First-principles data

Crystal; Symmetry; System; measured; Theory; Remark; Result
Ca5Pd2; C2/c; (001) surface, 7.6 Å film; -; LDA; -; density of states within about 0.2 eV of the Fermi level 0.613 states/eV per atom
Sn4TiS5Se5; -; atomically thin sheet; -; GGA-PBEsol; doubtful: it relaxed to a cell whose proportions differ from the given one's by over 8%; electron affinity 5.71 eV
Sn2Cu2Pd; P-6m2; Pt(Pd) defect, 1 in 6; -; LDA; -; density of states within about 0.4 eV of the Fermi level 0.320 states/eV per atom
Al6CoSi2; P31m; Ni(Si) defect, 1 in 12; -; PET-OMat-S (machine-learned potential); -; substitution energy -1.27 eV
ScWN3; P21/m; (010) surface, 6.9 Å film; -; HSE; -; calculated smallest direct gap 2.438 eV
Nb6TaMo; Cmcm; -; -; PET-OMAD-S (machine-learned potential); -; "transverse speed of sound in a polycrystal 1.712 km/s; elastic Debye temperature 223.8 K"
PbK4F6; R-3c; neutral V(Pb) defect, 44-atom cell, from the pure elements; -; LDA; doubtful: it includes the strain energy of another functional's geometry; defect formation energy 3.61 eV
Mo3W2Nb2C7; P3m1; P(C) defect (site 1 of 7), 14.3% P; -; GGA-PBEsol; -; density of states within about 0.4 eV of the Fermi level 0.337 states/eV per atom
HgCdMg2Te2Se2; P1; -; -; B3PW91; -; calculated band gap 2.16 eV
Ti3CrRu4; P4/mmm; (110) surface, 4.3 Å film; -; GGA-PBEsol; -; "density of states within about 0.2 eV of the Fermi level 0.918 states/eV per atom; spin polarisation near the Fermi level 24.86 %; largest spin moment on one atom 1.560 μB"
Os2YSi2(100) surface; I4/mmm; 8.2 Å film; -; LDA; doubtful: it includes the strain energy of another functional's geometry; surface energy 2.74 J/m2
Ni2PtRh4Co; Cm; -; -; HSE; -; net moment 0.92 μB/atom
La2C2O; -; thin (010)-oriented layer, about 9 Å thick (on the ordered crystal's own axes); -; TM; -; density of states within about 0.2 eV of the Fermi level 0.267 states/eV per atom
Cu2SnS3 (dicopper tin trisulfide); Fdd2; -; Cu2SnS3 (phase not stated): formation enthalpy -263.79 kJ/mol (298 K, from measured reaction enthalpy plus reference data); PBEsol+D3(BJ); doubtful: it includes the strain energy of another functional's geometry; energy of formation -0.41 eV/atom
orthorhombic tin(II) selenide; Pnma; atomically thin sheet, 3 layers; SnSe (orthorhombic (GeS-type, Pnma)): electron affinity 4.03 eV ((100) face, photoemission plus optical absorption); MS2; -; electron affinity 3.67 eV
GaIn5N5Sb; P3m1; neutral V(N) defect (site 2 of 5), 36-atom cell; -; GGA-PBEsol; -; density of states within about 0.4 eV of the Fermi level 0.182 states/eV per atom
CsCl-type CdLu(110) surface; -; 15.3 Å film; -; HSE; doubtful: it includes the strain energy of another functional's geometry; surface energy 1.14 J/m2
Cd4HgSeTe4; Cm; (010) surface, 6.8 Å film; -; HSE; -; electron affinity 3.66 eV
rhombohedral lanthanum aluminum oxide; R-3c; Zn(Al) defect, 1 in 14; undoped LaAlO3 (R-3c): band gap 5.6 eV (single crystal, optical measurement); HSE; -; "calculated widest gap near the Fermi level 4.934 eV; calculated gap between filled and empty levels 0.379 eV; net spin moment of the cell 1 μB; largest spin moment on one atom 0.125 μB"
HgS (mercuric sulfide); Pmn2_1; (100) facet, 3.8 Å film; -; GGA-PBEsol; -; "share of 589 nm light that the free film absorbs 1.130 %; share of 193 nm light that the free film absorbs 5.763 %"
CoPSe; P21/c; (100) surface, 11.1 Å film; -; r²SCAN; -; calculated smallest direct gap 0.731 eV
Co5MnPdFe2; Cm; -; -; GGA-PBEsol; doubtful; "density of states within about 0.4 eV of the Fermi level 1.243 states/eV per atom; spin polarisation near the Fermi level -30.63 %; largest spin moment on one atom 2.521 μB; energy of mixing from Fe2PdMn6 and Fe2PdCo6 in the C2/m structure 10.12 meV/atom"
Sc6TeSe; Amm2; -; -; r²SCAN; -; "density 4.395 g/cm³; mean distance to the nearest neighbour 2.845 Å; lattice constant a 8.751 Å; lattice constant b 3.685 Å; lattice constant c 11.16 Å; mean distance from Se to its 8 nearest neighbours 2.819 Å"
Hf2S (dihafnium sulfide); P6_3/mmc; Pd(Hf) defect, 1 in 16; -; r²SCAN; -; density of states within about 0.4 eV of the Fermi level 0.419 states/eV per atom